[DFT-r2SCAN] Al₂AsBi [R3m]: mean atomic volume = 27.3 Å3/atom
[SevenNet-0 (machine-learned potential)] InFeO₃ [R32], under uniaxial strain of +3% in the [0001] direction: mean atomic volume = 12.1 Å3/atom [measured: unstrained InFeO3 (P63/mmc): volume = 11.67 Å³/atom (296 K, diffraction)]
[WC] Ga3AlPAs3 [Cm]: mean atomic volume = 22.6 Å3/atom
[DFT-PBEsol] LaYAl₂O₆ [I4̄2m], under uniaxial strain of -3% in the [001] direction: mean atomic volume = 10.3 Å3/atom
[DFT-PBEsol] Rb₂LiMoF₆ [Fm3̄m]: mean atomic volume = 14.3 Å3/atom
[optB88-vdW] AlBP2 [R3m]: mean atomic volume = 16.6 Å3/atom
[rev-vdW-DF2] CuGeSb₂Te₅ [P3m1], under uniaxial strain of -1% in the [11̄00] direction: mean atomic volume = 28.1 Å3/atom
[PET-OMat-S (machine-learned potential)] ReMnAl₂Si₂ [P4̄m2] (remark: not the ground state): mean atomic volume = 15.2 Å3/atom
[rigid-ion Morse (force field)] MgZnAl4O8 [F-43m], -0.75% biaxial strain in the (111) plane: mean atomic volume = 9.3 Å3/atom
[PET-OMat-S (machine-learned potential)] RuNiPt₂ [P4/mmm]: mean atomic volume = 14.0 Å3/atom
[PBEsol+D3(BJ)] wurtzite cadmium selenide [P6₃mc], under uniaxial strain of -0.5% in the [0001] direction: mean atomic volume = 27.0 Å3/atom [measured: unstrained CdSe (P63mc): volume = 28.05 Å³/atom (diffraction)]
[MACE-MPA-0+D3(BJ) (machine-learned potential)] MgCd₂Zn₃O₆ [Cm], (100) plane strained biaxially by +2.4%: mean atomic volume = 13.6 Å3/atom
[DFT-PBE] Al₃P₂Sb [Imm2]: mean atomic volume = 23.6 Å3/atom
[PBE+U] Ba₄Mn₃F₁₄ [P6̄2m]: mean atomic volume = 16.5 Å3/atom
[PET-OMat-S (machine-learned potential)] TiVC₂ [P4/mmm]: mean atomic volume = 9.6 Å3/atom
[revPBE+D3(BJ)] AgO4I [I-42m]: mean atomic volume = 16.6 Å3/atom [measured: AgO4I (I41/a): volume = 14.51 Å³/atom (diffraction)]
[SevenNet-0 (machine-learned potential)] CoNiGeSi [Pmm2], (100) plane strained biaxially by -3%: mean atomic volume = 12.2 Å3/atom
[DFT-r2SCAN] TiNb₂Mo₅ [Cm]: mean atomic volume = 16.2 Å3/atom
[MACE-MPA-0 (machine-learned potential)] Ba₂PbRuO₆ [C2/m]: mean atomic volume = 15.3 Å3/atom
[PET-MAD-S 1.6 (machine-learned potential)] ZnSnSSe [P4/mmm]: mean atomic volume = 21.7 Å3/atom
[DFT-PBE] rutile SnO2 [P42/mnm]: mean atomic volume = 12.6 Å3/atom [measured: volume = 11.91 Å³/atom (diffraction)]
[DFT-PBEsol] ScGaAl2N4 [P-42m], +0.8% biaxial strain in the (001) plane: mean atomic volume = 11.7 Å3/atom
[DFT-PBEsol] SrCaSn₂O₆ [Fm3̄m], at 5 GPa: mean atomic volume = 12.8 Å3/atom
[PBE+D3(BJ)] froodite (Bi₂Pd), C2/m starting geometry: mean atomic volume = 24.8 Å3/atom [measured: volume = 24.95 Å³/atom (diffraction)]
[PET-OMat-S (machine-learned potential)] kappa-Fe₃AlC [Pm3̄m]: mean atomic volume = 10.4 Å3/atom
[DFT-PBEsol] WZ indium phosphide: mean atomic volume = 25.4 Å3/atom [measured: InP (F-43m): volume = 25.03 Å³/atom (diffraction)]
[DFT-PBEsol] Ti₃NiSi₄ [Pm]: mean atomic volume = 13.7 Å3/atom
[DFT-PBEsol] LaWP₃ [R3̄c]: mean atomic volume = 20.0 Å3/atom
[DFT-PBEsol] Li5SbO [F-43m]: mean atomic volume = 16.3 Å3/atom
[PET-OMat-S (machine-learned potential)] CrMoB₈ [C2/m]: mean atomic volume = 8.0 Å3/atom
[PET-OMat-S (machine-learned potential)] CaWO₃ [Pm3̄m], at 6 GPa: mean atomic volume = 13.0 Å3/atom
[MACE-MPA-0 (machine-learned potential)] HfGeSi₂O₈ [P222₁]: mean atomic volume = 10.6 Å3/atom